DFT results

When MgIn₄ON₄ [Pmc2₁] is calculated with r2SCAN+rVV10, the mean atomic volume is 15 Å3/atom. We ran DFT-r2SCAN on the (101) surface of NaLiGd₂Si₄N₈ [Pca2₁] (remark: perhaps lowered by a distortion) and found that its E_surf is 1.8 J/m^2. When NaGeSiN₃ [Cc] is calculated with G0W0 from r2SCAN, the theoretical Eg^QP (G₀W₀) is 5.52 eV. When Rh5In3 [Cmmm] is calculated with DFT-r2SCAN, the mean atomic volume is 16 Å3/atom. We ran DFT-r2SCAN on Ti₃TaO₃N [Pmm2] and found that its compression modulus is 246 GPa. When the (010) surface of Nb₆AgTe [Cmcm] is calculated with DFT-r2SCAN (remark: on (010), next to Ag and Nb), the dissociative adsorption barrier of gas-phase H₂O (r2SCAN) is 1.28 eV, the energy barrier for H₂O dissociation from the molecularly adsorbed state (r²SCAN) is 1.65 eV, the r2SCAN transition-state energy for H₂O dissociation is 1.28 eV and the r2SCAN final-state (FS) energy of H₂O split into neighbouring adsorbates is 0.65 eV. When LiAg₂SbS₄ [Pmn2₁] is calculated with r2SCAN+rVV10, the mean atomic volume is 23 Å3/atom. We ran r2SCAN, against HSE06's band edges on the point defect Naᵢ in silicon dioxide [C2/m] and found that its defect donor level below the conduction band edge is 1.09 eV and its energy separation between the deepest defect level and the nearest band edge is 1.09 eV. We ran DFT-r2SCAN on La₃Rh₃Si₂ [Pnma] and found that its minimum site-exchange energy of two unlike atoms is 1.38 eV. We ran DFT-r2SCAN on Ti₃TaN₂ [Cmcm] and found that its theoretical electronic band gap is 0.0 eV. We ran r2SCAN+U+rVV10 on PdV2O6 [Pbam] (no spin) and found that its mean atomic volume is 13 Å3/atom. When sodium metaaluminate [Cm] is calculated with DFT-r2SCAN, the modulus of rigidity is 46 GPa and the Young's modulus (Y) is 118 GPa. We ran r2SCAN+U on Fe₁₂Sb₂O₂₁ [P2/c] and found that its ρ is 5.37 g cm⁻³ and its E_compound − E_competing phases is 25 meV atom⁻¹. When KNiVO4 [R-3] is calculated with r2SCAN+U, the maximum atomic magnetic moment μ_max is 1.68 Bohr magnetons, the magnetization is 0.00 T and the energetic preference for ferromagnetism over the lowest-lying alternative ordering is -25 meV per magnetic atom. We ran DFT-r2SCAN on CeHfN₂ [R3̄m] and found that its surface energy weighted by Wulff facet area fractions is 1.32 J/m^2, its dominant facet family's share of the equilibrium crystal shape (ECS) area is 98 %, its flatness of the minimum-surface-energy crystal shape is 1, its elongation of the crystal's equilibrium form is 1.04, its sphericity of the Wulff shape is 0.82 and its formation energy of a 5 nm nanoparticle is -1.710 eV per atom. When Al2Ti7O15 [C2/m] is calculated with DFT-r2SCAN, the mean atomic volume is 10 Å3/atom. Experiment gives Al2Ti7O15 (C2/m) a volume of 10.13 Å³/atom (diffraction). When cesium tellurite [P321] is calculated with DFT-HSE06, the theoretical electronic band gap is 4.7 eV. We ran DFT-r2SCAN on VAgAl [P4/nmm] and found that its theoretical electronic band gap is 0.0 eV. We ran DD-r2SCANH on Er₂O₂(CN₂) [P3̄m1] (remark: 4f levels left out) and found that its offset of the lowest direct gap above the band gap computed with DD-r²SCANH is 0.00 eV. We ran r2SCAN+rVV10 on Sb₇Te [R3̄m] and found that its compression modulus is 26 GPa. When Mg₃Mo₂O₉ [Pnma] is calculated with DFT-r2SCAN, the modulus of rigidity is 36 GPa and the Young's modulus (Y) is 88 GPa. When neodymium tantalate [P2₁/c] is calculated with DFT-HSE06 (remark: 4f levels left out), the theoretical lowest direct bandgap is 4.30 eV. We ran DFT-r2SCAN on CoBe₁₂ [I4/mmm] and found that its ΔHf is 0.0 eV per atom. When Ac4FeAl3O12 [Im-3m] is calculated with r2SCAN+U, the maximum atomic magnetic moment μ_max is 3.99 Bohr magnetons, the magnetization is 0.00 T and the energetic preference for ferromagnetism over the lowest-lying alternative ordering is -1 meV per magnetic atom. We ran r2SCAN+rVV10 on the (0001) surface of Ti₂Ga₃N [P3̄m1] and found that its electron work function is 4.6 eV. When CoNiBeAl [F4̄3m] is calculated with DFT-r2SCAN, the ρ is 6.21 g cm⁻³, the E_compound − E_competing phases is 63 meV atom⁻¹, the crystal binding energy relative to isolated atoms is 4.63 eV per atom and the DOS at EF is 0.26 per eV per atom. When AgIn₂₆As₂₆I [R3m] is calculated with DFT-PBEsol, the ΔHf is -0.2 eV per atom. We ran DFT-r2SCAN on the (13-1) surface of Mo3GaSi5 [C2] and found that its E_surf is 2.1 J/m^2. We ran r2SCAN+D4 on V₃Se₃I [P3m1] and found that its ΔHf is -1.0 eV per atom. When Cs2Zr9Ru12Al5Sb2 [P-4m2] is calculated with DFT-PBEsol, the total magnetic moment per atom is 0.0 μB per atom. When MgInPTe [Pmn21] is calculated with r2SCAN+rVV10, the ρ is 4.27 g cm⁻³, the E_compound − E_competing phases is 56 meV atom⁻¹ and the crystal binding energy relative to isolated atoms is 3.26 eV per atom. When the (001) surface of stannite Cu₂BeSnS₄ is calculated with DFT-r2SCAN (remark: may be polar), the E_surf is 1.3 J/m^2.